DFT results

trigonal Nb2Ru in P-3m1, at 8 GPa; DFT-LDA; volume per atom 15 Å^3/atom
cubic Sr2Pb in Fm-3m; PET-OMat-S (machine-learned potential); volume per atom 44 Å^3/atom; vs experiment: Sr2Pb (Pnma): volume 38.47 Å³/atom (diffraction)
orthorhombic SiSn in Pnnm; GGA-PBEsol; volume per atom 27 Å^3/atom
tetragonal GaAl4P5 in I-4, biaxially strained by +0.8% in the (001) plane; GGA-PBEsol; volume per atom 21 Å^3/atom